Calculated properties

DFT (LDA) run on PbIn2ICl5 [No. 1] (remark: doubtful: it includes the strain energy of another functional's geometry) finished: mixing enthalpy with respect to R3 In2PbI6 and R3 In2PbCl6 = 10.73 meV/atom
DFT (r2SCAN) run on BiLi4RbCsSb [No. 25], P = 4 GPa finished: lowest ω_opt(Γ) (< 0 if imaginary) = 46.97 cm-1
r2SCAN+D3(BJ) run on SnLa2MgO6 [No. 148] finished: ΔEf = -3.1 eV per atom
DFT (PBEsol) run on Ti5ZrO3 [No. 157] finished: lowest ω_opt(Γ) (< 0 if imaginary) = 143.3 cm-1
hybrid DFT (HSE06) run on InTl2Sc3S6 [No. 12] (remark: doubtful) finished: conduction-band effective mass = 0.67 m_0
B1WC run on CoAsO4 [No. 12], P = 4 GPa finished: calculated energy band gap = 3.5 eV
DFT (PBEsol) run on strontium metasilicate [No. 19] (remark: doubtful) finished: directionally averaged hole effective mass (harmonic mean) = 3.577 m_0
hybrid DFT (HSE06) run on ordered Al1.5Ga0.5O3 [No. 7], -2% uniaxial strain parallel to [010] finished: calculated energy band gap = 6.4 eV; vs measured: Al1.5Ga0.5O3 (alloy, R-3c): band gap 7.88 eV (film, XPS energy-loss onset)
vdW-DF3-opt1 run on SnAuPdZr [No. 216] finished: atomic volume = 19 Å³/atom
rev-vdW-DF2 run on Se2S [No. 5], ε_biax = -1.2% in the (010) plane finished: calculated minimum direct band gap = 1.149 eV
r2SCAN+SOC run on AlGaCdSeS2Te [No. 1] finished: conduction-band effective mass = 0.22 m_0
r2SCAN-L run on SrYIr4 [F-43m] finished: atomic volume = 19 Å³/atom
hybrid DFT (HSE06) run on PdRb2AsP [No. 11] finished: calculated energy band gap = 1.7 eV
SevenNet-0 (machine-learned potential) run on YLuInF7 [Amm2] finished: lowest ω_opt(Γ) (< 0 if imaginary) = -44.66 cm-1
DFT (LDA) run on ordered Zr0.5Ti0.5Se3 [No. 6] (remark: doubtful: it includes the strain energy of another functional's geometry) finished: mixing enthalpy with respect to P21/m ZrSe3 and P21/m TiSe3 = 12.83 meV/atom
DFT (LDA) run on Mg5CaAs4 [No. 164] finished: directionally averaged hole effective mass (harmonic mean) = 0.206 m_0, Hill-averaged shear modulus GH = 32.84 GPa, VRH-averaged elastic modulus E = 83.08 GPa, elastic stiffness c11 = 109.4 GPa, elastic stiffness c12 = 47.21 GPa